| formula | space group | case | theory | remark | result | experimental value |
|---|---|---|---|---|---|---|
| WCl6 | R-3 | +4.5% shear strain between [1-100] and [11-20] | DFT (LDA) | doubtful | harmonic mean of the directional hole effective masses 3.673 mₑ | - |
| Y$_{3}$Sc$_{3}$C$_{2}$ | C2/m | C2/m ordered phase, 50% dissimilar pairs | TM | - | density of electronic states g(E) within roughly 0.2 eV on either side of the Fermi level 1.143 states/eV per atom | - |
| Zr2CoPtSi2 | C2/m | - | DFT (LDA) | - | density of electronic states g(E) within roughly 0.2 eV on either side of the Fermi level 0.504 states/eV per atom | - |
| AsSe | P2$_{1}$/c | P = 4 GPa | PET-OMAD-S+D3(BJ) (machine-learned potential) | - | V/N 20.3 Å^3/atom | AsSe (P21/c) at ambient pressure: volume = 26.63 Å³/atom (diffraction) |